{"compound": "B2 nickel monoaluminide", "system": "ε_[110] = -1%, uniaxial", "method": "PET-OMat-S (machine-learned potential)", "volume [Å³/atom]": 12.0, "measured": "unstrained NiAl (Pm-3m): volume = 11.96 Å³/atom (diffraction)"}
{"compound": "Ru5Si3", "space_group": "P6_3/mcm, no. 193", "method": "PBE", "density [g/cm³]": 9.107, "mean distance to the nearest neighbour [Å]": 2.417, "lattice constant a [Å]": 6.885, "lattice constant c [Å]": 5.238, "mean distance from the Ru site to its first shell of neighbours [Å]": 2.778}